| Crystal | Symmetry | System | measured | Method | Calculated energy gap [eV] |
|---|---|---|---|---|---|
| InGaSe2 | - | two-dimensional (2D) nanosheet, in-plane εxx = εyy = +2% | - | HSE06@PBE | 2.1 |
| GeSi2N4 | Pm | under uniaxial strain of +3% in the [100] direction | - | HSE06@PBE | 5.1 |
| Be4I5Br3 | P1 | - | - | HSE06@PBE | 5.3 |
| MgSiN2 | R3m | (0001) plane strained biaxially by +3%, remaining dimensions unchanged | unstrained MgSiN2 (wurtzite-type superstructure, orthorhombic, Pna21): band gap = 5.6 eV (powder, X-ray absorption and emission spectroscopy) | rSCAN | 1.8 |